[vdW-DF-cx] ilmenite-type SnTiO3 [R-3]: calculated band gap = 1.3 eV [experiment: band gap 1.82 eV (powder, diffuse reflectance)]
[r²SCAN] BSiPN4 [R3, #146], +4.5% (10-10) biaxial strain, out-of-plane dimension fixed: calculated band gap = 4.4 eV
[r²SCAN] Cs2SrCaAs2 [P-4m2, #115]: calculated band gap = 1.7 eV
[HSE06] TaSn2 [I4/mcm, #140]: calculated band gap = 0.0 eV
[r²SCAN] La2Pb2SO3Cl2 [Pm, #6]: calculated band gap = 3.0 eV
[PBEsol+DMFT] NaLi2Zr3Rh3Sn3 [Imm2, #44]: calculated band gap = 1.2 eV
[PBEsol] InGaBP3 [Cm, #8]: calculated band gap = 0.4 eV
[HSE06] HfTaN2 [P63/mmc, #194]: calculated band gap = 0.0 eV
[PBEsol+D3] Ga7AlS8 [P3m1, #156]: calculated band gap = 1.2 eV
[DD-PBE0+SOC] LiAsF6 [C2/m, #12]: calculated band gap = 12.6 eV
[HSE06] CdMg4O5 [I-4m2, #119]: calculated band gap = 3.3 eV
[evGW0@r2SCAN] CdTiSeO6 [P312]: calculated band gap = 3.8 eV
[PBEsol] CdPbF6 [R-3, #148]: calculated band gap = 2.3 eV
[B3PW91] CsNaSn2Cl6 [R3]: calculated band gap = 4.3 eV
[HSE06] Mn2GaSi [Immm]: calculated band gap = 0.0 eV
[HSE06] Ag2CuAl9 [P-3m1, #164]: calculated band gap = 0.0 eV
[r2SCAN0] NaBiW2O8 [I-4]: calculated band gap = 5.4 eV [experiment: NaBiW2O8 (alloy, I41/a): band gap 3.6 eV (10 K, optical transmission)]
[DD-r2SCANH] Be2Cd2ZnHgS6 [Cm, #8], shear strain of +0.75% between the [100] and [010] directions: calculated band gap = 2.8 eV
[r²SCAN] NiAlGe [F-43m], at 4 GPa: calculated band gap = 0.0 eV
[HSE06+D3(BJ)] TiMo2Se6 [P3m1], -1.5% biaxial strain in the (0001) plane: calculated band gap = 0.0 eV
[HSE06] MgAl [Pm-3m, #221]: calculated band gap = 0.0 eV [experiment: MgAl (phase not stated): band gap 0 eV (metallic, no gap)]
[HSE06] BeOsGe [I4mm, #107]: calculated band gap = 1.0 eV
[HSE06] L12 TiIr3 [Pm-3m], +2% biaxial strain in the (001) plane, other dimensions held: calculated band gap = 0.0 eV
[PBEsol] Cd3Zn2Te5 [Imm2, #44]: calculated band gap = 0.8 eV [experiment: Zn0.40Cd0.60Te (alloy, F-43m): band gap 1.84 eV (film, 4.5 K, exciton photoluminescence plus binding energy)]